[LAK] Si2GeO6 (C222), +2.4% uniaxial strain along [100], other dimensions held: calculated Eg^dir = 5.202 eV
[DFT-PBEsol] L21 NbRu2Al, 3 GPa: average DOS within approximately ±0.2 eV of the Fermi level = 0.082 states/eV per atom, Drude ħω_p (rms average over x, y and z) = 1.654 eV, direction-averaged ρλ = 78.75 10⁻¹⁶ Ω m²
[DFT (LDA)] MnCo3 (Pm-3m), same cell size and shape as MnZn3: average DOS within approximately ±0.2 eV of the Fermi level = 2.047 states/eV per atom, Fermi velocity averaged over the Fermi surface = 2.068 10⁵ m/s, spin polarisation of the electronic states near the Fermi level = -9.54 %, maximum site-projected spin moment = 2.377 μ_B [observed: unstrained Co0.75Mn0.25 (alloy, Fm-3m): ordered moment = 0.6 μB (for Co, average moment)]
[r2SCAN+rVV10] B2 AuCd: average DOS within approximately ±0.2 eV of the Fermi level = 0.235 states/eV per atom, Fermi velocity averaged over the Fermi surface = 15.80 10⁵ m/s
[DFT-PBEsol] Li12Au4SO11 (Amm2), -0.75% uniaxial strain along [010]: distance from gold to the furthest atom in its first coordination sphere = 2.234 Å, mean transverse strain ε_trans = 0.218 %
[PET-OMat-S (machine-learned potential)] PtCoSi (F-43m): elastic modulus C44 = 44.63 GPa, Poisson's ratio (Voigt–Reuss–Hill average) = 0.349, longitudinal wave speed cL in a polycrystal = 4.999 km/s, aggregate shear-wave velocity VS = 2.407 km/s, θD^el = 334.6 K
[HSE06@PBE] InGa5P6 (Cm): calculated energy band gap = 1.80 eV
[SevenNet-0 (machine-learned potential)] Au5PdSn6 (P-3m1): atomic volume = 23.4 Å^3/atom
[MACE-MPA-0 (machine-learned potential)] GeSb2Se4 (I-4m2) (remark: without LO-TO splitting): highest phonon wavenumber at q = 0 (without LO–TO splitting) = 142 cm-1
[PBE+U] K2VO3F (Pnma): atomic volume = 19.1 Å^3/atom
[DFT-PBEsol] diindium trioxide (P3_121), biaxially strained by +0.5% in the (11-20) plane (remark: doubtful: the gap is so narrow that the bands may be inverted): CBM effective mass = 0.13 m_e [observed: unstrained In2O3 (Ia-3): electron mass = 0.3 m_e (crystalline)]
[DFT (LDA)] L12 LaPd3 (Pm-3m): elastic modulus C44 = 62.85 GPa, Poisson's ratio (Voigt–Reuss–Hill average) = 0.324, longitudinal wave speed cL in a polycrystal = 4.520 km/s, aggregate shear-wave velocity VS = 2.307 km/s, θD^el = 296.7 K
[LDA (VWN)] MgVPCl (P4/mmm), biaxially strained by -1.5% in the (001) plane: calculated energy band gap = 0.00 eV
[CHGNet 0.3.0 (machine-learned potential)] cubic thallium monoiodide (Pm-3m): atomic volume = 38.3 Å^3/atom [observed: volume = 36.99 Å³/atom (diffraction)]
[PBE+U] Mg2ZrTiO6 (I4/m): calculated energy band gap = 2.51 eV
[rev-vdW-DF2] hafnium(IV) telluride (P-3m1) (remark: without LO-TO splitting): highest phonon wavenumber at q = 0 (without LO–TO splitting) = 178 cm-1